Computed values

DFT (PBE) run on Ca₃ZnF₈ in Cmmm, (100)-plane biaxial strain: -3.6% finished: average electron effective mass = 0.61 mₑ
DFT (PBEsol) run on InGaN₂ in P4̄m2, +3% axial strain in the [110] direction finished: E(ε) − E(0) = 4.547 meV per atom, σ (uniaxial, tension positive) = 3.784 GPa
PET-MAD-S 1.6 (machine-learned potential) run on AgTaO₃ in R3̄c, +1.5% axial strain in the [0001] direction finished: mean atomic volume = 12.1 Å³/atom [expt.: unstrained AgTaO3 (R3c): volume 12.10 Å³/atom (diffraction)]
HSE06@PBE run on Tl₂Ge₂Cl₃Br₃ in P4̄m2 finished: calculated Eg = 0.69 eV
DFT (PBEsol) run on L12 MnPt3 in Pm-3m, at 6 GPa (remark: without LO-TO splitting) finished: highest-frequency Γ mode without LO–TO splitting = 222 cm^-1
r2SCAN meta-GGA run on SrSn₂As₂ in R3̄m, fixed NaSn₂As₂ cell finished: mean NN distance = 2.794 Å, Sr-site bond length averaged over the 6 nearest neighbours = 3.086 Å
DFT (PBE) run on Mn₂NbMoO₈ in Pm finished: mean atomic volume = 11.1 Å³/atom
PET-OMat-S+D3(BJ) (machine-learned potential) run on ZrTiO₄ in Pmn2₁ finished: mean atomic volume = 19.1 Å³/atom
PET-MAD-S 1.6+D3(BJ) (machine-learned potential) run on HgZnS2 in R3m, at 4 GPa finished: min. optical phonon freq. at Γ (imag. as negative) = 18.81 cm^-1
DFT (PBEsol) run on Fe₄Co₃Ni in P4/mmm, under +2.25% shear between [100] and [001] finished: average DOS within approximately ±0.2 eV of the Fermi level = 0.952 states/eV per atom, spin polarization around the Fermi energy = -69.02 %, maximum local spin moment = 2.763 μ_B, E(ε) − E(0) = 2.438 meV per atom, shear stress = 3.121 GPa
r2SCAN meta-GGA run on CoS₂ in Pa3̄ finished: average DOS within approximately ±0.4 eV of the Fermi level = 0.334 states/eV per atom, spin polarization around the Fermi energy = 91.26 %, maximum local spin moment = 0.941 μ_B [expt.: ordered moment 0.882 μB (pyrite type, single crystal, for Co, 20 K, unpolarised neutron diffraction)]
DFT (PBE) run on Ga₃AlP₄ in Cm, (001)-plane biaxial strain: -1.5% finished: cell length a = 14.24 Å, b = 3.828 Å, length of lattice vector c = 6.751 Å, mass per unit volume = 3.646 g/cc, mean NN distance = 2.365 Å, minimum first-shell distance around P = 2.357 Å
r2SCAN meta-GGA run on Sr₂FeO₃Cl in P4/nmm, spin polarization neglected (remark: doubtful) finished: average DOS within approximately ±0.4 eV of the Fermi level = 0.596 states/eV per atom
r2SCAN meta-GGA run on HfNb₃O₈ in P4̄2m finished: formation energy per atom = -2.87 eV atom⁻¹
DFT (PBEsol) run on Tl₂Te₅ in I4/m finished: min. optical phonon freq. at Γ (imag. as negative) = 12.14 cm^-1
DFT (PBE) run on V₂S₅ in Cmmm, at 1.5 gigapascals finished: mean atomic volume = 21.5 Å³/atom
SCAN run on In₂Ga₃AlP₆ in Cm finished: calculated smallest direct gap = 1.384 eV
PBE+D3(BJ) run on MgCdZn₂Te₄ in P4̄m2 finished: average electron effective mass = 0.10 mₑ
DFT (PBEsol) run on GaAlAsSb in R3m (remark: doubtful: it includes the strain energy of another functional's geometry) finished: formation energy per atom = -0.22 eV atom⁻¹
r2SCAN meta-GGA run on In₂CrF₄ in I4/mmm finished: formation energy per atom = -2.11 eV atom⁻¹
MEAM (force field) run on hcp Li in P6₃/mmc, uniaxial [112̄0] strain of +2%, laterally clamped (remark: without LO-TO splitting) finished: highest-frequency Γ mode without LO–TO splitting = 247 cm^-1
r2SCAN meta-GGA run on GeAl in Cmmm (remark: doubtful: it includes the strain energy of another functional's geometry) finished: formation energy per atom = 0.32 eV atom⁻¹
WC run on SrCd in Pm-3m finished: average DOS within approximately ±0.2 eV of the Fermi level = 0.748 states/eV per atom, mean Fermi velocity ⟨vF⟩ = 5.529 10⁵ m/s
DFT (PBEsol) run on Sn in P6/mmm finished: average DOS within approximately ±0.4 eV of the Fermi level = 0.508 states/eV per atom